Computed values

formula; space group; case; functional; remark; result; experiment
Ir2Ni4Ga2C; P4/mmm; -; DFT-PBEsol; -; volume 11.7 Å³/atom; -
Hf2S2SeTe; Cm; 50% unlike-species pairs, Cm ordering; B1WC; doubtful: a label or description may not fit the structure that was computed; calculated band gap 0.68 eV; -
CH6BF4N3; R3m; under 1 GPa pressure; HISS; -; electron effective mass 1.95 m_e; -
TaTiPtSe6; Cm; at 2 GPa; TM; -; density of states within about 0.2 eV of the Fermi level 0.521 states/eV per atom; -
RuO2; C2/m; +1% biaxial strain in the (001) plane, other dimensions held; DFT-PBEsol; -; "density of states within about 0.2 eV of the Fermi level 0.546 states/eV per atom; energy relative to the unstrained cell 3.220 meV/atom; mean in-plane stress, positive in tension 5.157 GPa"; -
LiGaCl4; I-4; -; WC; -; "elastic constant C33 11.49 GPa; elastic constant C44 5.95 GPa; Poisson's ratio (Hill average) 0.276; longitudinal speed of sound in a polycrystal 2.131 km/s; transverse speed of sound in a polycrystal 1.186 km/s; elastic Debye temperature 131.4 K"; -
Ga2BPAs2; Imm2; +3% biaxial strain in the (001) plane; vdW-DF-cx; doubtful: the gap is so narrow that the bands may be inverted; hole mass (harmonic mean over directions) 0.157 m_e; -
Ti2Al3; I4/mmm; -; HLE17; -; density of states within about 0.2 eV of the Fermi level 0.779 states/eV per atom; -
Cu2CoCrO4; P-3m1; FM configuration; LDA+U; -; magnetic moment 0.38 μB/atom; -
Ni2AuZn; P4/mmm; at 2.5 GPa; HISS; doubtful: the cell isn't fully relaxed; magnetic moment 0.50 μB/atom; -
Mg2LaAs2; P-3m1; +3% biaxial strain in the (0001) plane; DFT (r2SCAN); -; volume 24.9 Å³/atom; -
LuAlO3; R3m; on the lattice of BiAlO3; DFT (LDA); -; electron effective mass 0.36 m_e; -
Fe2PtAu3Ir2; Pmmm; -; DFT (r2SCAN); -; magnetic moment 1.14 μB/atom; -
Ga; Im-3m; -; HSE03; doubtful: it includes the strain energy of another functional's geometry; energy relative to the Pa-3 structure -17.63 meV/atom; -
CsLaSeTe; R3m; -; hybrid DFT (HSE06); -; calculated band gap 2.40 eV; -
Zr3AlN; Cmcm; biaxial ε_∥ = +0.8%, (010) plane; HSEsol; -; density of states within about 0.2 eV of the Fermi level 0.397 states/eV per atom; -
BaSnZrTiO6; P4mm; biaxial ε_∥ = -1.5%, (001) plane; DFT (r2SCAN); -; strain normal to the (001) plane 2.972 %; -
CsNa2Bi; Pmmn; -; DFT-PBEsol; -; bulk modulus 11 GPa; -
Zn3GeO; Pm-3m; -; hybrid DFT (HSE06); -; formation energy -0.11 eV/atom; -
TiSn2S6; R-3; -; HSE06+D3(BJ); -; formation energy -0.86 eV/atom; -
Mo2ReSSe5; Cm; under 2 GPa pressure; OFR2; -; density of states within about 0.2 eV of the Fermi level 0.487 states/eV per atom; -
PtNi2Al4; R-3m; -; SevenNet-l3i5 (machine-learned potential); -; "elastic constant C11 112.5 GPa; elastic constant C12 131.4 GPa; elastic constant C13 121.2 GPa; elastic constant C33 195.4 GPa; elastic constant C44 66.20 GPa"; -
AgGaO2; Pna21; -; hybrid DFT (HSE06); -; calculated band gap 1.88 eV; band gap 2.19 eV (powder)
La2Pd4Pt2Ga; C2/m; -; PET-OMat-S (machine-learned potential); -; volume 19.5 Å³/atom; -
VSn2Se6; P-31m; -; DFT (r2SCAN); "not the ground state; doubtful"; density of states within about 0.2 eV of the Fermi level 0.407 states/eV per atom; -
CaB4O7; Cmcm; -; DFT (r2SCAN); -; volume 8.3 Å³/atom; -
Fe2Ir4GaAl; P4/mmm; -; DFT (LDA); -; magnetic moment 1.02 μB/atom; -
TiNb3Ga4; Pmm2; -; DFT (r2SCAN); -; density of states within about 0.2 eV of the Fermi level 0.382 states/eV per atom; -
hexagonal C40 TiSi2; -; biaxial ε_∥ = -1%, (10-10) plane; PET-MAD-S 1.6 (machine-learned potential); -; volume 13.6 Å³/atom; unstrained TiSi2 (Fddd): volume 14.14 Å³/atom (diffraction)
CuHf2Sb3; P-4m2; -; hybrid DFT (HSE06); -; calculated band gap 0.00 eV; -
CrRh2S4; Fd-3m; -; PBEsol+DMFT; -; "largest lasting moment of a d shell in the paramagnet 3.606 μB; largest instantaneous moment of a d shell 3.817 μB"; -
ordered Si0.5Ge0.25Sn0.25; Pmm2; -; DFT (LDA); without LO-TO splitting; highest zone-center phonon 449 cm-1; -